Simulation summary

| Crystal | Space group | System | Method | Remark | Result | experiment |
|---|---|---|---|---|---|---|
| beta-manganese pyrovanadate | - | -2.4% biaxial strain in the (001) plane, other dimensions held | hybrid DFT (HSE06) | - | ⟨dNN⟩ 1.759 Å; minimum distance from Mn to its nearest neighbors 2.067 Å; d_max from Mn to its first coordination shell 2.264 Å | - |
| InGeTe3 | P-31m | +0.5% biaxial strain in the (0001) plane | rev-vdW-DF2 | - | E_strained − E_unstrained 0.368 meV/atom; mean biaxial stress (tension positive) 0.399 GPa | - |
| silver gallium oxide (AgGaO2) | Pna21 | +1% biaxial strain in the (100) plane | rSCAN | - | median of the optical transition energies 6.671 eV | - |
| K2TaCl6 | Fm-3m | - | MACE-MPA-0 (machine-learned potential) | - | formation energy -1.75 eV per atom | formation enthalpy = -1684 kJ/mol, or -1.939 eV/atom (powder, 298.15 K, National Bureau of Standards evaluation of thermochemical measurements) |
| Ti2Sb2TeSe | Imm2 | - | DFT (PBEsol) | - | formation energy -0.63 eV per atom | - |
| Zr2V6SiGe3 | C2 | - | MACE-MPA-0 (machine-learned potential) | - | B0 146 GPa | - |
| C7H9NO2S | P1 | - | TASK | doubtful | me* 8.36 m_e | - |
| AgFe2GaTe4 | Fmm2 | - | DFT (PBEsol) | not the ground state | magnetization M 0.85 μ_B/atom | - |